{"compound": "tetragonal Cu2GeSiSr", "space_group": "I4mm, No. 107", "method": "PBEsol", "volume [Å³/atom]": 17}
{"compound": "monoclinic AsMg4N6P", "space_group": "Cm, No. 8", "method": "PBEsol", "volume [Å³/atom]": 11}
{"compound": "hexagonal InN2Ti4Zn", "space_group": "P-6m2, No. 187", "method": "PBEsol", "volume [Å³/atom]": 13}
{"compound": "rhombohedral BaMgPd2", "space_group": "R-3m, No. 166", "method": "PBEsol", "volume [Å³/atom]": 24}
{"compound": "monoclinic MgMoSe4", "space_group": "C2/c, No. 15", "method": "rVV10", "volume [Å³/atom]": 25}
{"compound": "tetragonal NbP2Si2Ta", "space_group": "P4mm, No. 99", "method": "PET-OMAD-S (machine-learned potential)", "volume [Å³/atom]": 15}
{"compound": "orthorhombic Al3Cu2PtRu2", "space_group": "Cmm2, No. 35", "method": "r2SCAN", "volume [Å³/atom]": 14}
{"compound": "rhombohedral CO3Sr", "space_group": "R32, No. 155", "method": "PET-OMat-S (machine-learned potential)", "volume [Å³/atom]": 15, "experiment": "CO3Sr (Pnma): volume 12.95 Å³/atom (diffraction)"}
{"compound": "trigonal Cd2HgMg3S6", "space_group": "P3m1, No. 156", "method": "r2SCAN+SOC", "volume [Å³/atom]": 24}
{"compound": "trigonal OsPt2", "space_group": "P-3m1, No. 164", "method": "HSE06", "volume [Å³/atom]": 15}
{"compound": "cubic Ni3RuSi8", "space_group": "Pm-3m, No. 221", "system": "+2.4% biaxial strain in the (001) plane", "method": "r2SCAN", "volume [Å³/atom]": 14}
{"compound": "hexagonal InRh3", "space_group": "P63/mmc, No. 194", "method": "mBEEF", "volume [Å³/atom]": 15}
{"compound": "trigonal Ge2S7Se3Sn3", "space_group": "P3m1, No. 156", "method": "rVV10", "volume [Å³/atom]": 23}
{"compound": "tetragonal Ag2Au4Y", "space_group": "I4/mmm, No. 139", "method": "r2SCAN+SOC", "volume [Å³/atom]": 19}
{"compound": "monoclinic Ag2Mg2PdSn", "space_group": "Cm, No. 8", "method": "r2SCAN", "volume [Å³/atom]": 18}
{"compound": "monoclinic ordered ScSi0.75Ge0.25", "space_group": "Cm, No. 8", "method": "r2SCAN", "volume [Å³/atom]": 18}